Computed values

When Co2PtPd2Si5 in P4mm is calculated with TPSS, the density of states within about 0.2 eV of the Fermi energy is 0.483 states/eV per atom.
When BaSrHfSnO6 in F-43m (uniaxially strained by +1.5% along [110]) is calculated with GW (G0W0 from PBE), the calculated minimum direct energy gap is 5.632 eV.
When MnFe4Co2 in Fmm2 ((001) biaxial strain, ε∥ = +1.6%, ε⊥ = 0) is calculated with MACE-MPA-0 (machine-learned potential), the strain energy per atom is 7.616 meV atom⁻¹ and the mean in-plane stress σ∥ (positive = tensile) is 6.420 GPa.
In experiments on Al2Cu (I4/mcm), the formation enthalpy is -40.2 kJ/mol, or -0.139 eV/atom (θ). We ran r²SCAN on θ-Al2Cu in I4/mcm and found that its enthalpy of formation is -0.16 eV per atom.
When ReSeTe in P3m1 (on the lattice of WSeTe) is calculated with PBE+D3(BJ), the net spin moment is 0.05 Bohr magnetons per atom.
As measured, ScAg (Pm-3m) has a volume of 19.86 Å³/atom (diffraction). When B2 ScAg is calculated with PET-MAD-S 1.6 (machine-learned potential), the cell volume per atom is 20.0 A^3/atom.
We ran SevenNet-0 (machine-learned potential) on orthorhombic magnesium silicon nitride and found that its cell volume per atom is 10.8 A^3/atom.
When CaZrRh6Si4 in P6/mmm is calculated with GGA-PBEsol (remark: doubtful), the density of states within about 0.4 eV of the Fermi energy is 0.369 states/eV per atom.
We ran r²SCAN on WC-type molybdenum phosphide and found that its density of states within about 0.2 eV of the Fermi energy is 0.380 states/eV per atom and its average Fermi velocity is 6.291 10⁵ m/s.
We ran MACE-MPA-0+D3(BJ) (machine-learned potential) on SnCdO2 in Pm (P = 16 GPa) and found that its cell volume per atom is 13.1 A^3/atom.
Measurements on CsPbCl3 (Pm-3m) find a volume of 35.22 Å³/atom (diffraction). When α-cesium lead chloride is calculated with MACE-MPA-0 (machine-learned potential), the cell volume per atom is 38.1 A^3/atom.
When Hg11Ga4P4Cl16 in C2/m is calculated with r2SCAN+D4, the calculated minimum direct energy gap is 2.696 eV.
As measured, unstrained NbP (I41md) has a bulk modulus of 207 GPa (synchrotron XRD in a diamond anvil cell). When niobium phosphide in P-6m2 (with the lattice vectors of MoP) is calculated with GGA-PBEsol, the bulk modulus B0 is 292 GPa.
In experiments on Si0.75Ge0.25 (diamond-type random alloy, Fd-3m), the highest zone-centre phonon is 502 cm⁻¹ (film, 300 K, Raman scattering). When GeSi3 in Pmc2_1 (shear strain of +6.75% between the [001] and [100] directions) is calculated with Tersoff (force field) (remark: without LO-TO splitting), the top zone-centre optical mode is 526 1/cm.
We ran HSE on GeSb2S4 in R3m (P = 6 GPa) (remark: doubtful: the gap is so narrow that the bands may be crossed or inverted) and found that its calculated minimum direct energy gap is 0.130 eV.
When In3Ga2AlP6 in Cm is calculated with PBEsol+D3(BJ), the conduction-band effective mass is 0.10 m0.
When InBNAs in P3m1 (on the lattice of InBNP) is calculated with LDA, the density of states within about 0.2 eV of the Fermi energy is 0.363 states/eV per atom.
In experiments on TaC (Fm-3m), the volume is 11.04 Å³/atom (diffraction). We ran SCAN on tantalum carbide in P6_3/mmc and found that its cell volume per atom is 12.9 A^3/atom.
We ran PET-OMat-S (machine-learned potential) on Ga4N3As in Cm and found that its enthalpy of formation is -0.19 eV per atom.
We ran r²SCAN on delta-vanadium nitride (remark: doubtful: it includes the strain energy of another functional's geometry) and found that its energy relative to the WC-type phase is 203.3 meV atom⁻¹.
We ran PET-OMat-S (machine-learned potential) on ScZnInO4 in R3m (+1% biaxial strain in the (0001) plane) and found that its strain energy per atom is 2.441 meV atom⁻¹ and its mean in-plane stress σ∥ (positive = tensile) is 2.883 GPa.
We ran GGA-PBEsol on W3SnC in Pm-3m and found that its density of states within about 0.2 eV of the Fermi energy is 0.535 states/eV per atom.
We ran HSE06@PBE on WMoO6 in Pmm2 (under biaxial strain of -2% in the (010) plane) and found that its calculated minimum direct energy gap is 2.132 eV.
When InAl3As4 in P-43m (uniaxially strained by +1.5% along [001]) is calculated with GW (G0W0 from PBE), the calculated minimum direct energy gap is 1.793 eV.
When InGa2AlO6 in R3 is calculated with revPBE+D3(BJ), the calculated minimum direct energy gap is 2.636 eV.
In experiments on unstrained ZnS (phase not stated), the electron mass is 0.28 m_e (300 K). When 8H-zinc sulfide in P6_3mc (under biaxial strain of -2% in the (0001) plane) is calculated with LDA, the conduction-band effective mass is 0.18 m0.
When Zr2HfTiO8 in Immm (under biaxial strain of +1.6% in the (001) plane) is calculated with GGA-PBEsol, the cell volume per atom is 12.4 A^3/atom.
We ran HSE on HfSiO4 in P-421m (at 2.5 GPa) and found that its calculated minimum direct energy gap is 4.872 eV.
When a sheet of C (+2% uniaxial strain in its plane, at right angles to a shortest lattice vector, other dimensions held) is calculated with GGA-PBEsol, the strain energy per atom is 10.03 meV atom⁻¹ and the uniaxial membrane stress (negative in compression) is 6.849 N/m.
In the lab, SnO2 (rutile, P42/mnm) shows a highest zone-centre phonon of 779.2 cm⁻¹ (powder, Raman). We ran GGA-PBEsol on alpha-PbO2-type SnO2 in Pbcn (remark: without LO-TO splitting) and found that its top zone-centre optical mode is 713 1/cm.
When La2FeAlO6 in R-3 (under biaxial strain of +1.5% in the (0001) plane) is calculated with HSE (remark: not the ground state), the highest spin moment of any atom is 4.065 Bohr magnetons.
When chalcopyrite NaPN2 (under biaxial strain of -0.8% in the (001) plane) is calculated with GLLB-SC (remark: doubtful), the mh* (harmonic average over directions) is 1.673 m0.